Computed values

Experiment gives FeCo2Si (Fm-3m) an ordered moment of 2.6 μB (L2_1 full Heusler, for Fe, 300 K, XMCD at L2).
Task: estimate the PBE result for L21 FeCo2Si.
Answer: average electron speed at the Fermi level 2.855 10⁵ m/s, highest spin magnetic moment among all atomic sites 2.774 μB, intraband plasma frequency ωp (isotropic average) 6.138 eV and direction-averaged ρλ 8.472 10⁻¹⁶ Ω m²